According to GGA-PBE, Si2Ta (space group No. 225) has a volume of 19 Å³ per atom. Experiment gives Si2Ta (P6422) a volume of 14.47 Å³/atom (diffraction). At the r²SCAN level, Hf3ZrTiN5 (space group Imm2) (-1.5% biaxial strain in the (001) plane) shows a volume of 11 Å³ per atom.